Computed values

PET-OMat-S (machine-learned potential) run on CaBiI in Fmmm finished: atomic volume = 34.9 Å³/atom
PBE run on LiPtCd2 in Fm-3m finished: atomic volume = 17.7 Å³/atom
PBE run on Al₃GaO₆ in Cm, (010) plane strained biaxially by +4.5% finished: atomic volume = 10.7 Å³/atom
MACE-MPA-0 (machine-learned potential) run on Sn4S2SeTe in I-4m2 finished: atomic volume = 27.8 Å³/atom
r²SCAN run on NbO₆Zr₂ in P3̄m1, (0001) plane strained biaxially by +2.4% finished: atomic volume = 10.9 Å³/atom
r2SCAN+D3(BJ) run on HfS₈Sn₃ in C2/m, (100) plane strained biaxially by +1% finished: atomic volume = 23.2 Å³/atom
optB86b-vdW run on CsCl-type CuSc finished: atomic volume = 16.9 Å³/atom [experiment: volume 17.26 Å³/atom (diffraction)]
PET-OMAD-S+D3(BJ) (machine-learned potential) run on wurtzite gallium nitride finished: atomic volume = 11.2 Å³/atom [experiment: volume 11.52 Å³/atom (diffraction)]
optB88-vdW run on PtS₄Sn in C2/m finished: atomic volume = 21.5 Å³/atom
rigid-ion Morse (force field) run on GeO₈Zr₃ in I4̄2m, (001) plane strained biaxially by -0.8% finished: atomic volume = 10.9 Å³/atom [experiment: unstrained GeO8Zr3 (I-42m): volume 10.91 Å³/atom (diffraction)]
PET-OMAD-S (machine-learned potential) run on HfPRhSi in P4/nmm finished: atomic volume = 15.3 Å³/atom
PBE+D3 run on Cs₃Sb (cesium antimonide) in Fm3̄m, P = 2 GPa finished: atomic volume = 42.4 Å³/atom